DFT results

## lutetia (Lu2O3) (space group Pnma)
r2SCAN results
enthalpy of formation: -3.81 eV per atom
lab value: Lu2O3 (Ia-3): formation enthalpy -1878.2 kJ/mol (298.15 K)

## Al1 Ba1 Na1 O6 W1 (space group P4/nmm)
r2SCAN results
enthalpy of formation: -2.78 eV per atom

## B13 Ni1 Y7 (space group P-6)
r2SCAN results
enthalpy of formation: -0.55 eV per atom

## Y4TiSb5 (space group P-3m1)
r2SCAN+rVV10 results
enthalpy of formation: -1.19 eV per atom

## Ca3 Sb1 (space group Pnma)
r2SCAN results
enthalpy of formation: -0.71 eV per atom

## La1 Nb1 Sn2 (space group Cmcm)
r2SCAN results
enthalpy of formation: -0.53 eV per atom

## Ge3 N5 Ti1 (space group Pnma)
r2SCAN+rVV10 results
enthalpy of formation: -0.54 eV per atom

## Ge1 Ta5 (space group R-3m)
r2SCAN results
enthalpy of formation: -0.01 eV per atom

## As2 Ge1 S5 (space group P63/mmc)
r2SCAN+rVV10 results
enthalpy of formation: -0.12 eV per atom

## Ca2 O6 Pd1 Zr1 (space group P21/c)
r2SCAN results
enthalpy of formation: -2.62 eV per atom

## Ba1 P3 (space group C2/m)
r2SCAN results
enthalpy of formation: -0.77 eV per atom

## ZrC2O5 (space group P-1)
HSE06+D3 results
enthalpy of formation: -2.03 eV per atom

## Nb2PdSn2 (space group P63/mmc)
r2SCAN results
enthalpy of formation: -0.05 eV per atom

## Fe11 O16 (space group R-3m)
r2SCAN+U results
enthalpy of formation: -1.60 eV per atom

## Bi4 Ga1 Y1 Zn3 (space group P1)
r2SCAN+rVV10 results
enthalpy of formation: -0.23 eV per atom

## Fe6 Ta1 Zr2 (space group R-3m)
r2SCAN results
enthalpy of formation: -0.15 eV per atom

## CuMg3SbF5 (space group P21)
r2SCAN+rVV10 results
enthalpy of formation: -2.89 eV per atom

## Al1 Ga1 Ge1 O5 (space group P-1), no spin
r2SCAN+U results
enthalpy of formation: -2.46 eV per atom

## ordered Hf0.5Ti0.5 (space group Pm-3m)
PBEsol results
enthalpy of formation: 0.13 eV per atom

## Cr5 Ge1 (space group P42/mmc)
r2SCAN results
enthalpy of formation: 0.19 eV per atom

## tellurium dioxide (TeO2) (space group P21/c)
r2SCAN+rVV10 results
enthalpy of formation: -1.08 eV per atom
lab value: TeO2 (P41212): formation enthalpy -322.6 kJ/mol (298 K)

## Bi3 Ca3 Rh1 (space group P-3m1)
r2SCAN results
enthalpy of formation: -0.76 eV per atom

## rubidium metaphosphate (RbPO3) (space group Cmcm)
r2SCAN results
enthalpy of formation: -2.38 eV per atom
lab value: RbPO3 (P21/c): formation enthalpy -1237 kJ/mol (298.15 K, National Bureau of Standards evaluation of decomposition pressures)

## Ca4 Ni1 O5 (space group R-3m)
r2SCAN+U results
enthalpy of formation: -2.84 eV per atom

## As3 Au1 Si1 Sn2 (space group P4/mmm)
r2SCAN+rVV10 results
enthalpy of formation: 0.19 eV per atom

## Cu1 Fe1 O5 Sc2 (space group P-6m2)
r2SCAN+U results
enthalpy of formation: -2.74 eV per atom

## TiNb2O3 (space group P4/mmm)
r2SCAN+U results
enthalpy of formation: -2.40 eV per atom

## Ge1 N2 Zn2 (space group Pm)
r2SCAN results
enthalpy of formation: -0.22 eV per atom

## Mo5 Si2 (space group I4/mmm)
r2SCAN results
enthalpy of formation: -0.21 eV per atom

## NiPd3Te (space group I4/mmm)
r2SCAN results
enthalpy of formation: -0.15 eV per atom

## Al2 La1 Nd1 O6 (space group P4/nbm)
r2SCAN results
enthalpy of formation: -3.59 eV per atom

## Mo2 O5 Zn1 (space group Immm)
r2SCAN results
enthalpy of formation: -1.68 eV per atom